| Compound | Symmetry | Case | Functional | Remark | Result | expt. |
|---|---|---|---|---|---|---|
| AgCuF$_6$ (silver copper fluoride) | R$\bar{3}$ | - | HISS | without LO-TO splitting | highest zone-center phonon 607 cm⁻¹ | - |
| NbCo$_3$Al$_2$ intermetallic | P4/mmm | under 5 GPa pressure | DFT-HSE06 | without LO-TO splitting | highest zone-center phonon 411 cm⁻¹ | - |
| Mo$_3$Ni intermetallic | Cmmm | - | EAM (force field) | doubtful: it relaxed to a cell whose proportions differ from the given one's by over 8% | shear modulus (Hill average) 91.28 GPa; Young's modulus (Hill average) 237.3 GPa; Poisson's ratio (Hill average) 0.300; longitudinal speed of sound in a polycrystal 5.745 km/s; transverse speed of sound in a polycrystal 3.071 km/s; elastic Debye temperature 415.4 K | - |
| YVO$_4$ (yttrium vanadate) | I4$_1$/a | with the lattice vectors of ScVO$_4$ | BEEF-vdW | - | theoretical smallest direct gap 2.765 eV | unstrained YVO4 (zircon, I41/amd): band gap 3.8 eV (single crystal, optical absorption and reflectance) |
| Mg$_6$GeO$_8$ | Fm$\bar{3}$m | under 12 GPa pressure | DFT-r2SCAN | - | lowest optical phonon at the zone centre (negative if imaginary) 235.7 cm⁻¹; mean lattice thermal conductivity at 300 K 27.61 W/(m K); mean lattice thermal conductivity at 300 K with a single isotope of each element 28.96 W/(m K) | - |
| zinc-blende ZnSe | F$\bar{4}$3m | - | PET-OMAD-S (machine-learned potential) | - | formation energy -0.7 eV per atom | formation enthalpy -38 kcal/mol (298 K) |
| Ba$_2$IrCu intermetallic | R3m | under 0.5 GPa pressure | r2SCAN+D3(BJ) | - | volume 33 Å³ per atom | - |
| Sr$_3$N$_2$ (tristrontium dinitride) | R$\bar{3}$c | - | MS1 | - | volume 23 Å³ per atom | - |